crystal; symmetry; system; functional; remark; result; experimental value
PbPt2S2Te; #115; under biaxial strain of -0.8% in the (100) plane; PBE; -; calculated bandgap 0.00 eV; -
AlBN2; P3m1; -1% biaxial strain in the (0001) plane; WC; -; "energy relative to the unstrained structure 3.092 meV per atom; mean biaxial stress (tension positive) -6.108 GPa"; -
SnSi4CGe4; Cm; +1.6% biaxial strain in the (001) plane, other dimensions held; LDA; -; DOS near EF (about ±0.2 eV) 0.080 states/eV per atom; -
YScInN3; C2/m; at 4 GPa; r²SCAN; -; hole eff. mass (directional harmonic avg.) 0.589 mₑ; -
ZnS (zinc(II) sulfide); #156; -; revTPSS; -; hole eff. mass (directional harmonic avg.) 0.399 mₑ; ZnS (phase not stated): hole mass 0.59 m_e
Al4P2AsSb; #160; -; r2SCAN+SOC; without LO-TO splitting; maximum zone-center phonon frequency (no LO-TO splitting) 452 cm^-1; -
M'-yttrium orthotantalate; -; -; PBEsol; -; hole eff. mass (directional harmonic avg.) 1.855 mₑ; -
MnCo3; #123; biaxially strained by +2% in the (001) plane, cell otherwise fixed; PBEsol; -; "DOS near EF (about ±0.2 eV) 1.033 states/eV per atom; avg. Fermi velocity vF 2.140 10⁵ m/s; spin polarization near the Fermi level -54.17 %; largest atomic spin magnetic moment 3.064 μB; energy relative to the unstrained structure 10.97 meV per atom; mean biaxial stress (tension positive) 7.946 GPa"; unstrained Co0.75Mn0.25 (alloy, Fm-3m): ordered moment 0.6 μB (for Co, average moment)
LiZnC12; P6/mmm; +1.6% biaxial strain in the (11-20) plane; r²SCAN; -; DOS near EF (about ±0.4 eV) 0.127 states/eV per atom; -
Al4PAs3; #8; -; r²SCAN; -; calculated bandgap 2.08 eV; -
TaOS; #31; under 1.5 GPa pressure; PBEsol; -; DOS near EF (about ±0.2 eV) 0.530 states/eV per atom; -
Ge2Sn2S3Se; Pm; -; PBEsol; -; Ge-site bond length averaged over the 6 nearest neighbours 2.740 angstrom; -